DFT results

DFT-PBE predicts that NiMo2P (space group C2/m) has a cell parameter a of 11.31 Å, a lattice parameter b of 8.532 Å, a c of 4.785 Å and an angle between the a and c axes of the conventional cell of 113.8 °.

DFT-PBE gives NiGd (space group Cmcm) (-2.4% strain applied along the [001] axis) a cell parameter a of 3.804 Å, a lattice parameter b of 10.52 Å, a c of 4.119 Å, a theoretical density of 8.700 g/cm^3, an average nearest-neighbor distance ⟨dNN⟩ of 2.724 Å and a shortest Gd–neighbor distance in the first coordination shell of 2.891 Å. Experiment gives NiGd (Cmcm) a = 3.778, b = 10.334, c = 4.238 Å (295 K, on the paper's own axes). Experiment gives unstrained NiGd (CrB type, Cmcm) a density of 8705 kg/m³, or 8.705 g/cm³ (polycrystal).